{"compound": "åkermanite-type Sr2CoSi2O7", "method": "r2SCANh", "largest atomic moment [μB]": 2.50, "magnetisation [T]": 0.00, "lead of parallel spins over the best other order [meV per magnetic atom]": -4, "experiment": "ordered moment = 2.86 μB (single crystal, for Co, 2.3 K, single-crystal neutron diffraction), saturation moment per atom = 0.2917 μB (single crystal, in a saturating field, 2 K, high-field magnetization up to 32 T)"}
{"compound": "Bi3Cd5O12", "space_group": "R-3", "method": "r2SCAN meta-GGA", "bulk modulus [GPa]": 118}
{"compound": "Ca3Zn2P4", "space_group": "C2/m", "method": "HSE06 hybrid DFT", "computed least direct gap [eV]": 0.14}
{"compound": "Sr4ZnSi3", "space_group": "Amm2", "method": "r2SCAN meta-GGA", "remark": "the magnetic order is undecided", "magnetic moment [μB per atom]": 0.1}
{"compound": "HgZn2Se3", "space_group": "Imm2", "system": "(010) face", "method": "r2SCAN meta-GGA", "surface energy [J/m²]": 0.3}
{"compound": "ScZr15Si16", "space_group": "Cm", "method": "r2SCAN meta-GGA", "volume [Å³ per atom]": 18}
{"compound": "Nb5Ge4", "space_group": "Pnma", "system": "(121) face", "method": "r2SCAN meta-GGA", "work function [eV]": 4.4}
{"compound": "ordered Mg0.5Hg0.25Zn0.25Se", "space_group": "I-42m", "method": "HSE06 hybrid DFT", "computed band gap [eV]": 2.1}
{"compound": "VP2O7", "space_group": "Fdd2", "method": "r2SCAN+U", "formation energy [eV per atom]": -2.4}
{"compound": "Mg2Nb2VO8", "space_group": "C2/c", "method": "r2SCAN meta-GGA", "density [g/cm³]": 4.76, "energy above competing phases [meV/atom]": 24, "cohesive energy [eV/atom]": 6.24}
{"compound": "CaNiRuGe2", "space_group": "I-4m2", "method": "r2SCAN meta-GGA", "computed band gap [eV]": 0.0}
{"compound": "ordered BeGe0.5Si0.5N2", "space_group": "I-4", "system": "(100) face", "method": "r2SCAN meta-GGA", "surface energy [J/m²]": 3.8}
{"compound": "ordered Ga0.75Al0.25N", "space_group": "Pm", "method": "an optimally tuned hybrid (PBE-based)", "tuned share of exact exchange at short range [%]": 26.4, "spread of the Wannier function that it's tuned on [Å²]": 1.34}
{"compound": "NbBO4", "space_group": "I41/amd", "method": "HSE06 hybrid DFT", "computed least direct gap [eV]": 4.33, "computed band gap with spin-orbit coupling [eV]": 4.30, "density [g/cm³]": 5.29, "energy above competing phases [meV/atom]": -27, "experiment": "density = 5.27 g/cm³ (zircon type, X-ray density)"}
{"compound": "LiGa3As2Te2", "space_group": "P-4m2", "method": "r2SCAN+rVV10", "formation energy [eV per atom]": -0.6}
{"compound": "PtNb8Se20", "space_group": "C2/m", "method": "r2SCAN+rVV10", "density [g/cm³]": 6.38, "energy above competing phases [meV/atom]": -1, "cohesive energy [eV/atom]": 4.84, "states at Fermi level [per eV per atom]": 0.24}
{"compound": "Zn2BeO3", "space_group": "Cmc21", "system": "(010) surface", "method": "r2SCAN meta-GGA", "ionization energy [eV]": 6.3}
{"compound": "Zr2ZnIn3", "space_group": "I41md", "method": "r2SCAN meta-GGA", "volume [Å³ per atom]": 21}
{"compound": "ThCr2Si2-type SrCo2Si2", "system": "(105) face, spin polarization neglected", "method": "r2SCAN meta-GGA", "work function [eV]": 2.9}
{"compound": "Zn2SnS4", "space_group": "I-4", "method": "a calculation of effective masses (r2SCAN on HSE06's structure, without spin-orbit coupling)", "holes' distance to the next band at their edge [eV]": 0.00}
{"compound": "CeIrSi3", "space_group": "I4mm", "method": "r2SCAN meta-GGA", "shear modulus [GPa]": 71, "Young's modulus [GPa]": 180}
{"compound": "Hf4ZrMnSb2", "space_group": "I4/mcm", "system": "(310) face", "method": "r2SCAN meta-GGA", "surface energy [J/m²]": 1.4}
{"compound": "Na3Sr3GaAs4", "space_group": "P63mc", "method": "r2SCAN+rVV10", "density [g/cm³]": 3.91, "energy above competing phases [meV/atom]": -20, "cohesive energy [eV/atom]": 3.24}
{"compound": "GeSb2Te4", "space_group": "R3m", "method": "r2SCAN+rVV10", "volume [Å³ per atom]": 31}
{"compound": "Ca2Mg12Pt7", "space_group": "P-6", "system": "(11-20) face", "method": "r2SCAN meta-GGA", "surface energy [J/m²]": 1.0}
{"compound": "Ga7BN8", "space_group": "Cm", "system": "(023) face", "method": "r2SCAN meta-GGA", "surface energy [J/m²]": 1.7}
{"compound": "LaSb3O9", "space_group": "Cmcm", "method": "a search for surface states (r2SCAN)", "remark": "may differ on a face or cut of like energy", "computed reach of empty surface states into the gap [eV]": 0.22, "computed reach of filled surface states into the gap [eV]": 0.73, "computed part of the gap that surface states fill [eV]": 0.96}
{"compound": "Ruddlesden–Popper Ba3Zr2O7", "method": "r2SCAN meta-GGA", "electronic permittivity by r2SCAN": 4.27}
{"compound": "Cs2HgGeTe4", "space_group": "I-42m", "method": "r2SCAN+rVV10", "magnetic moment [μB per atom]": 0.0}
{"compound": "Pt2CdSb", "space_group": "Pbcm", "system": "(110) face", "method": "r2SCAN+rVV10", "work function [eV]": 4.4}
{"compound": "ordered CdTe0.25Se0.75", "space_group": "Pmm2", "method": "r2SCAN meta-GGA", "remark": "no self-trapped carrier was found", "hole self-trapping energy [eV]": 0.00}
{"compound": "CaSiO3", "space_group": "P21/c", "method": "r2SCAN+rVV10", "volume [Å³ per atom]": 12, "experiment": "CaSiO3 (P-1): volume = 12.56 Å³/atom (diffraction)"}